ordered In0.75Al0.25N (Cm, No. 8); r²SCAN+rVV10; K0 157 GPa
Mn2Co3Si (Cmmm); r2SCAN; elongation of the equilibrium crystal shape 1.01; Wulff shape flatness 1.09; mean surface energy of the equilibrium morphology 2.34 J/m2; formation energy of a 5 nm nanoparticle -0.127 eV/atom; sphericity of the equilibrium crystal shape 0.96
Cd3TeS2 (Fdd2, No. 43); r²SCAN+rVV10; K0 55 GPa
Ba2In5As5 (Pnma, No. 62); r²SCAN+rVV10; K0 47 GPa
ordered AgIn0.9375Ga0.0625SeS(20-3) (C2, No. 5); r2SCAN; surface energy σ 0.40 J/m2
bixbyite indium oxide, interstitial Ga atom; the study of a defect (r²SCAN, against HSE06's band edges); ΔHf of the defect at EF = E_VBM + Eg/2 in its most favorable growth limit -0.54 eV; energy to form the interstitial from its elemental reservoir at a mid-gap Fermi level -1.17 eV
BaAgSn3 (I4mm); r²SCAN+rVV10; G 21 GPa; Young's modulus 56 GPa
BiIn8Ga16Al7O48 (C2, No. 5); r²SCANh; magnetic moment 0.00 Bohr magnetons per atom
Li (Fm-3m); r2SCAN; computed E_gap 0.00 eV [measured: Li (bcc, Im-3m): band gap = 0 eV (a metal, no gap)]
NbReSi(231) (Ima2, No. 46); r2SCAN; surface energy σ 2.26 J/m2
KNaSmNbO5 (P4/nmm, No. 129); r2SCAN; free energy change from *OH to *O 3.08 eV; OH adsorption free energy 1.23 eV; abs(ΔG_O* − ΔG_OH* − 1.6 eV) 1.48 eV
LiMgAlSe3 (Cm, No. 8); G0W0 with spin-orbit coupling; computed E_gap 4.02 eV
CeB2C (R-3m), (01-12) surface; r2SCAN; surface energy σ 1.52 J/m2
Zr3CuN (Cmcm, No. 63); r2SCAN; D_calc 7.04 g/cc; energy relative to competing phases -26 meV per atom; cohesive energy 6.10 eV/atom; Fermi-level density of states 0.66 per eV per atom
ordered Ga0.5Al0.5O(0001) (R-3m, No. 166); r²SCAN+rVV10; surface energy σ 1.07 J/m2
Rb2MgSnTe4(110) (I-42m, No. 121); r2SCAN; surface energy σ 0.18 J/m2
V8Ru (I4/mmm); r2SCAN; average energy of a set of vacancies 2.81 eV
rubidium barium phosphate (Pnma, No. 62); DD-r²SCANH with spin-orbit coupling; minimum direct energy gap less the fundamental gap with the dielectric-dependent hybrid DD-r²SCANH 0.00 eV
ordered CdTe0.875S0.125(210) (F-43m, No. 216); r2SCAN; surface energy σ 0.46 J/m2
ordered Cd0.25Zn0.75Te (I-42m, No. 121); r2SCAN; magnetic moment 0.00 Bohr magnetons per atom
HfSnO4 (Cmmm, No. 65); r²SCAN+rVV10; D_calc 8.15 g/cc; energy relative to competing phases 34 meV per atom; cohesive energy 6.46 eV/atom
SmMo6S8(11-20) (R-3, No. 148); r2SCAN (remark: on (11−20), C next to Mo, H to Mo and S); activation barrier Ea for CH4(ads) dissociation calculated with the r2SCAN functional 1.41 eV; r2SCAN activation energy for CH4 dissociation from the gas phase 1.167 eV; energy of the CH4 dissociation transition state with the r2SCAN functional 1.17 eV
C40 chromium disilicide (P6222, No. 180); LDA; average volume per atom 11.3 Å³/atom [measured: volume = 12.02 Å³/atom (diffraction)]
ordered AgGa0.5Al0.5Te2 (I-4, No. 82); r2SCAN; G 18 GPa; Young's modulus 47 GPa
FeIn3(001) (P42/mnm, No. 136), no spin; LDA (remark: may be polar); surface energy σ 1.31 J/m2
Pd13Te2(113) (P-1, No. 2); r2SCAN; surface energy σ 1.19 J/m2
Ba8Sr23ZrO32 (P4/mmm, No. 123); PBE0; magnetic moment 0.00 Bohr magnetons per atom
PrGeSi (Imma, No. 74); r2SCAN; average volume per atom 22.3 Å³/atom
BaPd2Bi2 (P21/m); RPBE (remark: −0.20 eV on another face); Ead of H using RPBE 0.14 eV
LaCu3Ni4O12(321) (Im-3, No. 204); r2SCAN; surface energy σ 1.47 J/m2
TiNb2AlC2(10-10) (P63/mmc, No. 194); r2SCAN; E_vac − EF 4.13 eV
Y4N3(101) (C2/m, No. 12); r2SCAN; E_vac − EF 2.09 eV